Simulation summary

Experimentally, Mo3Si (Pm-3n) has a volume of 14.64 Å³/atom (diffraction). hybrid DFT (HSE06) gives A15 Mo3Si (Pm-3n) an average volume per atom of 14 A^3/atom.